Simulation summary

Formula & Symmetry & Case & Functional & V/N [Å^3/atom] & expt. \\
\hline
ordered LiIn$_{0.5}$Ga$_{0.5}$Se$_2$ & No. 82 & pressurized to 3 GPa & SevenNet-0+D3(BJ) (machine-learned potential) & 22.6 & - \\
ordered LiVSe$_{2.5}$S$_{0.5}$ & No. 1 & - & HSE06 & 25.7 & - \\
ordered Sc$_{0.25}$Ga$_{0.25}$Al$_{0.5}$N & No. 6 & -1.5% isotropic strain within the (100) plane & PET-OMat-S (machine-learned potential) & 11.6 & - \\
Ti$_4$Nb$_3$ & No. 166 & - & r²SCAN & 17.5 & - \\
Mg5ZnO6 & R32 & +1% biaxial strain in the (0001) plane & OFR2 & 11.1 & - \\
MgH2CdO2Cl2 & P3m1 & - & PBEsol & 13.8 & - \\
Hf$_2$AuC & No. 160 & - & PET-OMAD-S (machine-learned potential) & 16.0 & - \\
KCu$_3$O$_2$ & No. 164 & - & r²SCAN & 18.2 & - \\
thortveitite-type Sc$_2$Ge$_2$O$_7$ & - & +1.5% isotropic strain within the (100) plane & MS1 & 12.9 & - \\
Ni$_4$InSn$_7$ & No. 215 & - & PBEsol & 19.7 & - \\
orthorhombic Ga$_2$Se$_3$ & - & - & r²SCAN & 25.3 & Ga2Se3 (Cc): volume 24.56 Å³/atom (diffraction) \\
Mg$_3$BN$_3$ & No. 123 & +2% isotropic strain within the (001) plane & r²SCAN & 11.0 & unstrained Mg3BN3 (P63/mmc): volume 12.46 Å³/atom (diffraction) \\
BaZn$_4$GeSi$_2$ & No. 123 & - & r²SCAN & 19.3 & - \\
ScCu$_4$Al & No. 216 & - & MS-B86bl & 13.8 & - \\
Mg3Cd2HgTe6 & P3m1 & - & r2SCAN+SOC & 34.5 & - \\
Sr2Fe2OS2Cl2 & I4/mmm & -1% uniaxial strain along [001] & HSE06 & 19.5 & - \\
NiAs-type BaO & - & initial space group P63/mmc & rigid-ion Morse (force field) & 20.9 & - \\
CsInMo2O8 & P-3m1 & - & HSE06 & 20.8 & - \\
half-Heusler TiPtGe & F-43m & - & LDA & 16.9 & - \\
wurtzite InAs & P63mc & - & HSE06 & 28.5 & InAs (F-43m): volume 27.79 Å³/atom (diffraction) \\
Cd3Be2S4Se & R3m & - & PBEsol & 20.8 & - \\
ordered Cd$_{0.2}$Hg$_{0.6}$Zn$_{0.2}$S & No. 160 & pressurized to 1 GPa & r2SCAN50 & 23.6 & - \\
ordered Ba$_{0.5}$Ca$_{0.5}$Te & No. 194 & - & PET-MAD-S 1.6+D3(BJ) (machine-learned potential) & 36.9 & - \\
HgSe & P3221 & -0.75% uniaxial strain along [1-100] & PBEsol & 25.2 & unstrained HgSe (F-43m): volume 28.07 Å³/atom (diffraction) \\